First-principles data

1. tetragonal SrScPd2Al [I-4m2, no. 119], neutral native Sr interstitial (Sr_i), 25-atom cell: HISS average DOS within approximately ±0.4 eV of the Fermi level 0.521 states/eV per atom
2. trigonal BaBeAsH [P3m1, no. 156]: r2SCAN meta-GGA C44 48.94 GPa, Poisson's ratio ν_H in the Hill approximation 0.199, aggregate compressional wave velocity V_P 4.793 km/s, transverse elastic wave velocity in the polycrystal 2.939 km/s, Debye temperature from elastic wave velocities 365.0 K
3. monoclinic FeAsSe(010) [P21/c, no. 14], 11.6 Å film: HSE06 hybrid DFT computed bandgap 0.44 eV [measured: bulk FeAsSe (P21/c): band gap 0.6 eV (Arrhenius slope of resistivity)]
4. Sr2Pt4NiGe3 [P-4m2]: optB86b-vdW average DOS within approximately ±0.4 eV of the Fermi level 0.721 states/eV per atom